First-principles data

- WZ InP, sheared by +2.25% between the [0001] and [1-100] axes: DFT-r2SCAN conduction-band effective mass 0.08 mₑ [measured: InP (P63mc): electron mass 0.078 m_e (nanostructure, along c, magneto-photoluminescence up to 29 T)]
- InAl2GaSb3As in Pm: PET-OMat-S (machine-learned potential) lowest Γ-point phonon frequency excluding acoustic modes (imaginary reported as negative) 29.81 1/cm